DFT results

CHGNet 0.3.0 (machine-learned potential) predicts that half-Heusler BiCoZr (biaxially strained by +3% in the (110) plane) has an atomic volume of 20.6 Å3/atom. LAK gives Hf2ZrSiO8 in I-4m2 an electron effective mass m* of 0.63 m_e. PBEsol predicts that NbMo3As4 in Pm (+1% biaxial strain in the (001) plane) has a density of states within about 0.2 eV of the Fermi energy of 0.570 states/eV per atom, an E(ε) − E(0) of 1.980 meV per atom and a mean in-plane stress σ_∥ (positive = tensile) of 2.011 GPa. rev-vdW-DF2 predicts that SSeSn₂ in Pmn2₁ (uniaxial strain ε = +0.5% along [001]) has an electron effective mass m* of 0.18 m_e. rev-vdW-DF2 gives 2H-tungsten(IV) selenide a C13 of 11.65 GPa, a C33 of 49.31 GPa, a C44 of 15.05 GPa and a Poisson's ratio from the Hill-averaged bulk and shear moduli of 0.213. In experiments on WSe2 (2H, P63/mmc), the C33 is 52.1 GPa (few layers, 300 K, Raman spectroscopy with linear chain analysis) and the C44 is 18.6 GPa (few layers, 300 K, Raman spectroscopy with linear chain analysis). PBE predicts that zinc pyroarsenate in C2/m (biaxially strained by -1.2% in the (010) plane) has a first-shell As bond distance (max.) of 1.742 Å and a strain component in the direction normal to (010) of 1.420 %. PBEsol predicts that Mn4GaAlB4 in C2/m (+0.5% biaxial strain in the (010) plane) has a net magnetic moment μ of 0.18 μB per atom. EAM (force field) gives CoCu₂Ni in P3m1 a bulk modulus K of 142 GPa.